Calculated properties

orthorhombic PbO, at 4 GPa
functional: r²SCAN+rVV10
cell volume per atom: 17 Å³ per atom
experiment: PbO (Pbcm) at ambient pressure: volume 19.22 Å³/atom (diffraction)

CoCu [Pm-3m]
functional: MEAM (force field)
cell volume per atom: 12 Å³ per atom

CuInTe2 [No. 31]
functional: HISS
cell volume per atom: 30 Å³ per atom
experiment: CuInTe2 (I-42d): volume 29.33 Å³/atom (diffraction)

InGeBi [Cm]
functional: HSE06
cell volume per atom: 26 Å³ per atom

Bi4S3Te3 [No. 8], +1.5% (0001) biaxial strain
functional: r²SCAN+D3(BJ)
cell volume per atom: 31 Å³ per atom

Ti4PbSiN2 [No. 187]
functional: r2SCAN
cell volume per atom: 14 Å³ per atom

Y3Cu4Ge4 [No. 71]
functional: HSE06
cell volume per atom: 18 Å³ per atom

Ga2Al2Se3S [No. 156], at 4 GPa
functional: rev-vdW-DF2
cell volume per atom: 22 Å³ per atom

Ti4MoSi3 [Cmmm], at 4 GPa
functional: r2SCAN
cell volume per atom: 14 Å³ per atom

AgCdHgBSe4 [No. 82], +3% [100] uniaxial strain
functional: HSE06
cell volume per atom: 24 Å³ per atom

Sr2Cu3O5 [No. 71], -0.75% (001) biaxial strain
functional: PBEsol
cell volume per atom: 12 Å³ per atom

Y4PtGa3 [No. 44], at 1 GPa
functional: PBEsol
cell volume per atom: 22 Å³ per atom

rock-salt SnSb [Fm-3m]
functional: PBEsol
cell volume per atom: 28 Å³ per atom
experiment: volume 28.79 Å³/atom (diffraction)

AgNCO [No. 63], at 8 GPa
functional: r²SCAN+D3(BJ)
cell volume per atom: 12 Å³ per atom

Mg2AlSi2 [No. 71], +1.6% [010] uniaxial strain
functional: PBEsol
cell volume per atom: 18 Å³ per atom

InMnAu2 [No. 225]
functional: SevenNet-l3i5 (machine-learned potential)
cell volume per atom: 18 Å³ per atom